DFT results

Q: What does r²SCAN+U give for CoNiO$_{3}$ (space group P-1)?
A: The largest spin moment within a sphere is 1.61 μB.

Q: What does r²SCAN+rVV10 give for UAg$_{2}$Ba$_{2}$Se$_{5}$ (space group C2/m)?
A: The largest spin moment within a sphere is 2.03 μB.

Task: estimate the r²SCAN+U+rVV10 result for PdFe$_{2}$CsCl$_{8}$ (space group C2/m).
Answer: largest spin moment within a sphere 3.83 μB

Task: estimate the DFT (r2SCAN) result for troilite iron(II) sulfide.
Answer: largest spin moment within a sphere 3.18 μB, mean spin splitting in the top 1 eV of filled states 0.030 eV, mean spin splitting in the bottom 1 eV of empty states 0.011 eV and best other order less best altermagnet 58 meV per magnetic atom
In the lab, it shows an ordered moment of 3.21 μB (for Fe).

Task: estimate the DFT (r2SCAN) result for BiCrMg$_{14}$ (space group Amm2).
Answer: largest spin moment within a sphere 4.15 μB

Q: What does DFT (r2SCAN) give for Mn$_{4}$YLa$_{3}$Si$_{4}$ (space group P4mm)?
A: The largest spin moment within a sphere is 3.63 μB and the best other order less best altermagnet is -7.7 meV per magnetic atom.

Q: What does r²SCAN+U give for β-lithium iron phosphate?
A: The largest spin moment within a sphere is 3.46 μB, the mean spin splitting in the top 1 eV of filled states is 0.003 eV, the mean spin splitting in the bottom 1 eV of empty states is 0.011 eV and the best other order less best altermagnet is 0.6 meV per magnetic atom.
As measured, LiFePO4 (olivine, orthorhombic, Pnma) has an ordered moment of 4.09 μB (for Fe, quoted from earlier work).

Q: What does DFT (r2SCAN) give for CrGeON (space group P4/mmm)?
A: The largest spin moment within a sphere is 3.09 μB.

Q: What does DFT (r2SCAN) give for Y<sub>2</sub>MnB<sub>10</sub> (space group Pbam, #55)?
A: The largest spin moment within a sphere is 1.98 μB and the best other order less best altermagnet is -33 meV per magnetic atom.

Q: What does r²SCAN+rVV10 give for C$_{10}$H$_{24}$Mn$_{2}$O$_{14}$ (space group P-1)?
A: The largest spin moment within a sphere is 4.18 μB.

Q: What does r²SCAN+rVV10 give for OsKH$_{2}$Cl$_{8}$ (space group P-1)?
A: The largest spin moment within a sphere is 1.60 μB.

Task: estimate the r²SCAN+U result for CoAs2O6 (space group P-31m).
Answer: largest spin moment within a sphere 2.67 μB
Measurements on CoAs2O6 (P-31m) find an ordered moment of 2.66 μB (for Co, low-temperature neutron powder diffraction).

Q: What does DFT (r2SCAN) give for RhY$_{5}$ (space group C2/m)?
A: The largest spin moment within a sphere is 0.36 μB.

Task: estimate the DFT (r2SCAN) result for LaZrGa (space group P4/nmm).
Answer: largest spin moment within a sphere 0.17 μB

Task: estimate the DFT (r2SCAN) result for Ga$_{3}$MnZr$_{4}$ (space group Pmm2).
Answer: largest spin moment within a sphere 3.31 μB

Task: estimate the DFT (r2SCAN) result for RhCaSr$_{2}$O$_{6}$ (space group P2$_{1}$/c).
Answer: largest spin moment within a sphere 1.27 μB, mean spin splitting in the top 1 eV of filled states 0.023 eV, mean spin splitting in the bottom 1 eV of empty states 0.011 eV and best other order less best altermagnet -0.5 meV per magnetic atom

Task: estimate the DFT (r2SCAN) result for FeMgY (space group Cmcm).
Answer: largest spin moment within a sphere 2.60 μB

Q: What does DFT (r2SCAN) give for Ca2LaNi2Pt7 (space group R-3m)?
A: The largest spin moment within a sphere is 0.54 μB.

Q: What does r²SCAN+U give for PtFeSbO$_{6}$ (space group P-31c)?
A: The largest spin moment within a sphere is 4.06 μB, the mean spin splitting in the top 1 eV of filled states is 0.022 eV, the mean spin splitting in the bottom 1 eV of empty states is 0.018 eV and the best other order less best altermagnet is 5.8 meV per magnetic atom.

Task: estimate the DFT (r2SCAN) result for RhMgCa$_{2}$O$_{6}$ (space group P2$_{1}$/c).
Answer: largest spin moment within a sphere 1.21 μB and best other order less best altermagnet -0.6 meV per magnetic atom

Q: What does r²SCAN+U give for PuBa$_{2}$TlO$_{6}$ (space group C2/m)?
A: The largest spin moment within a sphere is 1.32 μB.

Q: What does DFT (r2SCAN) give for CsNi(CN)2Cl (space group I4/mmm)?
A: The largest spin moment within a sphere is 1.62 μB.

Task: estimate the DFT (r2SCAN) result for Al$_{5}$CuV$_{6}$ (space group Immm).
Answer: largest spin moment within a sphere 1.70 μB

Task: estimate the DFT (r2SCAN) result for Sc4Co2RuGa (space group R-3m).
Answer: largest spin moment within a sphere 1.47 μB

Q: What does r²SCAN+U give for CoCaTeO$_{5}$ (space group C2/c)?
A: The largest spin moment within a sphere is 2.47 μB.

Task: estimate the r²SCAN+rVV10 result for MnCd$_{4}$Se$_{5}$ (space group I-4).
Answer: largest spin moment within a sphere 4.29 μB

Task: estimate the r²SCAN+U result for Li3Ni2CoO6 (space group C2/m).
Answer: largest spin moment within a sphere 0.99 μB

Q: What does r²SCAN+rVV10 give for K₂Pd₂USe₄ (space group C2/m)?
A: The largest spin moment within a sphere is 1.59 μB.

Q: What does DFT (r2SCAN) give for Zn$_{3}$Y$_{7}$ (space group Amm2)?
A: The largest spin moment within a sphere is 0.21 μB.

Q: What does r²SCAN+U+rVV10 give for VCs$_{2}$Cl$_{4}$F$_{2}$ (space group C2/m)?
A: The largest spin moment within a sphere is 0.75 μB.

Task: estimate the r²SCAN+rVV10 result for C7H4FeN2O6 (space group Pna21).
Answer: largest spin moment within a sphere 3.56 μB, mean spin splitting in the top 1 eV of filled states 0.002 eV, mean spin splitting in the bottom 1 eV of empty states 0.006 eV and best other order less best altermagnet 0.0 meV per magnetic atom

Task: estimate the r²SCAN+U result for CrPbLiCl$_{6}$ (space group P-31c).
Answer: largest spin moment within a sphere 2.75 μB